DFT results

[r2SCAN+rVV10] NiVTe2 (Pmna): V/N = 22.0 Å3/atom
[r2SCAN meta-GGA] Cr5B3 (I4/mcm), (105) surface, no spin: specific surface energy = 3.88 J/m^2
[r2SCAN meta-GGA] InNbS2 (P-6m2): G = 33 GPa, Young modulus = 82 GPa
[r2SCAN, of the electrons alone, at long wavelengths] Hf7SiO16 (P1): optical refractive index = 2.101, n_max − n_min = 0.069
[r2SCAN meta-GGA] Ag4Al7 (C2/m), (60-1) surface: specific surface energy = 0.91 J/m^2
[r2SCAN meta-GGA] BiSc15Ta16O64 (C2): V/N = 11.8 Å3/atom
[r2SCAN meta-GGA] SmNi2Sn2 (P4/nmm): V/N = 19.4 Å3/atom
[r2SCAN meta-GGA] Ba16Zr3Ti12IrO48 (R3m) (remark: the magnetic order is undecided): magnetic moment = 0.01 μB/atom
[r2SCAN+rVV10] CaFe2P2 (I4/mmm): V/N = 15.7 Å3/atom [lab value: volume = 14.84 Å³/atom (diffraction)]
[r2SCAN meta-GGA] KCu7Ga8O16 (C2/m): magnetic moment = 0.00 μB/atom
[r2SCAN meta-GGA] V5Cr (Cmmm): formation energy per atom = 0.01 eV atom⁻¹
[r2SCAN+D4] TiSe3 (P2_1/m): energy barrier for interlayer sliding = 1.82 meV/Å², energy barrier for interlayer sliding at the more resistant gap if two exist = 1.82 meV/Å²
[r2SCAN meta-GGA] PrPt4B (P6/mmm) (remark: 4f moments left out): magnetic moment = 0.00 μB/atom
[r2SCAN+rVV10] NaTlBi4 (Cmcm): magnetic moment = 0.00 μB/atom
[r2SCAN+rVV10] In31NbTe16Se32 (Cm) (remark: the magnetic order is undecided): largest local moment = 1.16 μB, spontaneous magnetization = 0.01 T, ferromagnetic stabilization energy relative to the lowest competing magnetic order = 0.0 meV per magnetic atom
[r2SCAN meta-GGA] LaRu4Sb12 (Im-3): density = 8.18 g/cm³, formation energy ΔE_cp relative to the most competing phases = -28 meV per atom, cohesive energy of the solid = 3.92 eV atom⁻¹, electronic DOS g(E_F) = 0.49 per eV per atom
[r2SCAN meta-GGA] GdCoSi2 (Amm2): V/N = 16.6 Å3/atom
[r2SCAN meta-GGA] Fe6Ge2B (P-62m): ΔE for the lowest-energy site swap of two unlike atoms = 1.43 eV
[r2SCAN+rVV10] Ca3Tl5 (Cmcm): magnetic moment = 0.00 μB/atom
[r2SCAN meta-GGA] orthorhombic Cs2MoO4, (001) surface: VBM depth below vacuum = 5.70 eV
[r2SCAN+rVV10] Hf2Ru3Sb2 (R3m), (11-20) surface (remark: a learned potential puts a cut that couldn't be used 0.26 J/m² lower): semilocal electron affinity χ = E_vac − E_C = 3.22 eV, ionization energy (IE) calculated with a semilocal XC functional = 3.95 eV
[r2SCAN+rVV10] Mg3P2 (Ia-3), no spin: formation energy per atom = -0.81 eV atom⁻¹ [lab value: Mg3P2 (Ia-3): formation enthalpy = -464.42 kJ/mol, or -0.96269 eV/atom (298 K)]
[r2SCAN meta-GGA] YZrCo7 (R-3m): largest local moment = 1.86 μB, spontaneous magnetization = 0.95 T, spin polarization ratio at the Fermi energy (absolute value) = 64 %, ferromagnetic stabilization energy relative to the lowest competing magnetic order = 64 meV per magnetic atom
[HSE06 hybrid DFT] Ag2BeSnS4 (I-4): formation energy per atom = -0.54 eV atom⁻¹